Simulation summary

HSE gives Ga5 N6 Y1 (P-3m1, trigonal) (in the YSc5N6 lattice) a computed band gap of 0.95 eV.
GGA-PBEsol gives zinc orthostannate (Pbam, orthorhombic) a m_e* of 0.17 m_0. Measurements on Zn2SnO4 (Fd-3m) find an electron mass of 0.23 m_e.
GGA-PBE gives Au4 Bi2 Na1 (R-3m, rhombohedral) a cell volume per atom of 22.8 Å3/atom.
PBE0@PBE gives Bi1 Li1 Se1 Te1 (Pmn21, orthorhombic) (+1% [001] uniaxial strain) a computed band gap of 1.92 eV.
optB88-vdW gives Se1 Sn1 Te1 (P3m1, trigonal) a cell volume per atom of 29.6 Å3/atom.
GGA-PBEsol predicts that scandium oxide (R3m, rhombohedral) (+2.4% [11-20] uniaxial strain, lateral dimensions fixed) has an average nearest-neighbor distance of 2.054 Å, a minimum first-shell coordination distance d_min of Sc of 1.985 Å and a longest Sc bond length in the first coordination shell of 2.286 Å.
r²SCAN predicts that SrPdGa3 (Cmcm) (+2% uniaxial strain along [100]) has a unit-cell parameter a of 6.558 Å, a cell parameter along the b axis of 10.38 Å, a unit-cell edge length c of 5.968 Å, a ρ of 6.595 g/cm³, an average nearest-neighbor distance of 2.674 Å and a minimum first-shell coordination distance d_min of Pd of 2.522 Å.
GGA-PBE gives ordered AlSb0.25As0.75 (P-43m, cubic) (+0.75% equibiaxial strain in (001)) a lowest zone-centre optic mode frequency (negative when imaginary) of 83.30 1/cm.
GGA-PBEsol gives Al6 Ni5 Pd1 (C2/m, monoclinic) (-1.5% equibiaxial strain in (010)) a unit-cell parameter a of 8.090 Å, a cell parameter along the b axis of 5.911 Å, a unit-cell edge length c of 6.374 Å, a ρ of 6.445 g/cm³, an average nearest-neighbor distance of 2.474 Å and a minimum first-shell coordination distance d_min of Ni of 2.461 Å.
DFT-LDA predicts that rhombohedral neodymium oxyfluoride (R-3m, rhombohedral) has a net spin moment of 1.00 μ_B/atom.
rSCAN gives C2 Mg1 Tl2 (P-3m1, trigonal) a cell volume per atom of 16.9 Å3/atom.
GGA-PBE predicts that Sr2BiNbO6 (Pmm2) (on the lattice of Ba2BiNbO6) (remark: doubtful) has a hole conductivity effective mass (directional harmonic mean) of 0.991 m_0.
GGA-PBEsol gives Li6 S4 Zn1 (P63mc, hexagonal) (remark: without LO-TO splitting) a highest phonon wavenumber at q = 0 (without LO–TO splitting) of 463 1/cm.
MACE-MPA-0 (machine-learned potential) predicts that Cs6OI4 (R-3c) has a cell volume per atom of 51.5 Å3/atom.
TPSS predicts that ordered Hf0.5Ti0.5O2 (I41md, tetragonal) (+1.5% equibiaxial strain in (001)) has a m_e* of 1.37 m_0.
GGA-PBE predicts that beta-GaAlO3 (C2/m, monoclinic) has a computed band gap of 3.12 eV. Experimentally, GaAlO3 (alloy, R-3c) has a band gap of 6.45 eV (film, XPS energy-loss onset).
SevenNet-0 (machine-learned potential) gives Cd1 Co2 Fe1 (Fm-3m, cubic) a cell volume per atom of 13.2 Å3/atom.
MACE-MPA-0 (machine-learned potential) gives lead nickel tungstate (Fm-3m, cubic) (-1% [001] uniaxial strain) a strain-induced change in total energy of 0.669 meV/atom and a uniaxial stress (tension positive) of -1.656 GPa.
GGA-PBEsol predicts that CsCl-type RuTi (remark: without LO-TO splitting) has a highest phonon wavenumber at q = 0 (without LO–TO splitting) of 231 1/cm.
r²SCAN predicts that lanarkite-type dilead molybdate has a computed band gap of 3.11 eV. In experiments on Pb2MoO5 (C2/m), the band gap is 4.25 eV (single crystal, optical absorption edge).
GGA-PBE gives Cs2 I6 Pb1 Sn1 (P4/mmm, tetragonal) (remark: without LO-TO splitting) a highest phonon wavenumber at q = 0 (without LO–TO splitting) of 107 1/cm.
HSE06@PBE gives ordered Sn0.25Si0.75O2 (C2, monoclinic) a computed band gap of 5.42 eV.
PET-OMAD-S (machine-learned potential) gives GeHfCSn (R3m) a bulk modulus B_0 of 101 GPa.
GGA-PBE predicts that Cd1 Pb1 Ti2 (Pmmm, orthorhombic) has a unit-cell parameter a of 3.081 Å, a cell parameter along the b axis of 4.236 Å, a unit-cell edge length c of 6.094 Å, a ρ of 8.673 g/cm³ and an average nearest-neighbor distance of 2.976 Å.